Calculated properties

Compound & Symmetry & Theory & Formation energy from the elements [eV atom⁻¹] & lab value \\
\hline
GeSiS$_{3}$ & #14 & r2SCAN+rVV10 & -0.55 & - \\
strontium hexafluorophosphate & #115 & r2SCAN+rVV10 & -3.15 & - \\
Ba$_{3}$SrF$_{8}$ & #139 & r²SCAN & -4.19 & - \\
AgZn3GaS5 & P1 & r²SCAN & -0.83 & - \\
InGaAsP & #160 & r2SCAN+rVV10 & -0.35 & - \\
rock-salt ZnO & Fm-3m & r²SCAN & -1.53 & ZnO (wurtzite, P63mc): formation enthalpy = -83.17 kcal/mol \\
SrNi$_{2}$(AsO$_{4}$)$_{2}$ & #148 & r2SCAN+U & -1.81 & - \\
Ba3Hf2ZrO9 & P-3m1 & r²SCAN & -3.63 & - \\
FeGaF6 & R-3, rhombohedral & r2SCAN+U & -2.77 & - \\
SiAsS$_{3}$ & #12 & r2SCAN+rVV10 & -0.42 & - \\
LiCa$_{3}$RuO$_{6}$ & #167 & r²SCAN & -2.52 & - \\
yttrium oxide fluoride & #14 & r²SCAN & -4.20 & YOF (R-3m): formation enthalpy = -1235 kJ/mol (powder, 298 K, oxide melt drop solution calorimetry) \\
Fe(SeO$_{4}$)F & #15 & r2SCAN+U & -1.34 & - \\
La$_{2}$Cu$_{2}$O$_{5}$ & #12 & r²SCAN & -2.38 & - \\
YRhTeO6 & P-31c & r²SCAN & -1.92 & - \\
elpasolite K$_{2}$NaFeF$_{6}$ & - & r2SCAN+U & -2.97 & - \\